Computed values

When ZnCN2 (I-42d) is measured, the band gap is 4.32 eV (indirect gap). zinc cyanamide in #160 was studied in HSE06 hybrid DFT, where its calculated band gap equals 4.06 eV.

tungsten oxytribromide in #2 was studied in r2SCAN+rVV10, where its min. optical phonon freq. equals 33 1/cm and its highest phonon frequency at Γ with the non-analytical term correction equals 760 1/cm.

yttrium phosphate in #121 (temperature: 600) was studied in Boltzmann equation in PET-MAD, on a structure that the potential relaxed and DFT didn't, where its off-diagonal share of the lattice thermal conductivity at 600 K in an MLIP-based BTE calculation equals 5 %, its relative contribution of four-phonon processes to the scattering of heat-carrying modes at 600 K, from the Boltzmann transport equation with a machine-learned potential equals 13 % and its thermal-conductivity-weighted median phonon mean free path at 600 K from the BTE with a machine-learning interatomic potential equals 10.5 nm.

YNaGeSe$_4$ in #4 was studied in r2SCAN meta-GGA, where its average volume per atom equals 27.8 Å^3/atom.